DFT results

HSE06 hybrid DFT gives monoclinic Ca₅SrP₃At₃ (#8) a calculated energy band gap of 2.48 eV. In experiments on SnI2 (C2/m), the optical gap is 2.57 eV (the direct exciton band, at 13 K, by polarised reflectivity, on a single crystal). HSE06 hybrid DFT predicts that trigonal SnI₂ (#156) (+3.38% [0001]/[11̄00] shear strain) has a calculated energy band gap of 2.32 eV. GW (G0W0@HSE06) gives rhombohedral InScN₂ (#160) (+0.75% [0001] uniaxial strain) a calculated energy band gap of 2.37 eV. r2SCAN meta-GGA predicts that monoclinic AuNaC₂ (#12) has a calculated energy band gap of 1.30 eV. PBEsol+D3 gives monoclinic Zn₂CdTe₃ (#9) a calculated energy band gap of 1.17 eV. r2SCAN meta-GGA predicts that trigonal TiZrHfS₆ (#149) (constrained to the HfZrTiSe₆ lattice) has a calculated energy band gap of 1.11 eV. LDA+SOC predicts that tetragonal WMoV₂O₁₀ (#81) (remark: not the ground state) has a calculated energy band gap of 0.00 eV. r2SCAN meta-GGA gives LaYTa2O8 (P2) (+2.4% biaxial strain in the (001) plane) a calculated energy band gap of 4.50 eV. GGA-PBEsol predicts that ZnHg3Se4 (R3m) has a calculated energy band gap of 0.00 eV. r2SCAN+D3(BJ) gives orthorhombic MgGeAs₂ (#33) a calculated energy band gap of 1.29 eV. When BeSe (F-43m) at ambient pressure is measured, the band gap is 4.2 eV. r2SCAN+D4 predicts that B3 BeSe (at a pressure of 10 GPa) has a calculated energy band gap of 2.86 eV. r2SCAN meta-GGA predicts that tetragonal Ga₂CuZr (#129) has a calculated energy band gap of 0.00 eV. r2SCAN meta-GGA gives tetragonal W₅AlTa₄ (#123) a calculated energy band gap of 0.00 eV. HISS predicts that monoclinic Ca₄PNBr₂ (#10) has a calculated energy band gap of 2.51 eV. HSE06 hybrid DFT gives tetragonal GaFrO₂ (#122) a calculated energy band gap of 4.52 eV. vdW-DF-cx gives trigonal TiSi₂C₃ (#156) (at a pressure of 10 GPa) a calculated energy band gap of 0.97 eV. HSE06 hybrid DFT gives tetragonal Zn₂NbTi (#123) (+2% [100] uniaxial strain, lateral dimensions fixed) a calculated energy band gap of 0.00 eV. r2SCAN meta-GGA gives tetragonal GaB₂N₂P (#119) (biaxially strained by -0.5% in the (110) plane) a calculated energy band gap of 1.18 eV. HISS+SOC predicts that Mo3Rh5 (Amm2) has a calculated energy band gap of 0.00 eV. GGA-PBEsol gives tetragonal ZnAu₃ (#123) a calculated energy band gap of 0.00 eV. HSE06 hybrid DFT gives tetragonal Zn₄S₂SeTe (#121) a calculated energy band gap of 2.30 eV. MS-B86bl gives Cu3Au-type Ir₃Hf (+2.25% [001]/[110] shear strain) a calculated energy band gap of 0.00 eV. AK13 gives tetragonal AlCsF₄ (#123) a calculated energy band gap of 9.11 eV. HSE06 hybrid DFT predicts that ScAgCr2O8 (I-4m2) (at 7.5 GPa) has a calculated energy band gap of 1.69 eV. TASK predicts that tetragonal LuYPSbO₈ (#119) (constrained to the YLuPAsO₈ lattice) has a calculated energy band gap of 4.85 eV. DFT-LDA predicts that orthorhombic GeSSe (#65) has a calculated energy band gap of 0.93 eV. LAK predicts that orthorhombic AgPSe (#62) has a calculated energy band gap of 0.00 eV. r2SCAN meta-GGA gives ZrV2O (Cmmm) a calculated energy band gap of 0.00 eV. WC gives trigonal AlSiP (#156) a calculated energy band gap of 0.91 eV. HSE06 hybrid DFT predicts that monoclinic BiK₂YSeS₃ (#6) has a calculated energy band gap of 2.69 eV. LMBJ predicts that tetragonal Na₄RbCs₃Se₂Te₂ (#107) has a calculated energy band gap of 3.75 eV. GGA-PBEsol gives trigonal Ba₂H₂O₂ClBr (#156) (constrained to the Sr₂H₂O₂ClBr lattice) a calculated energy band gap of 4.75 eV.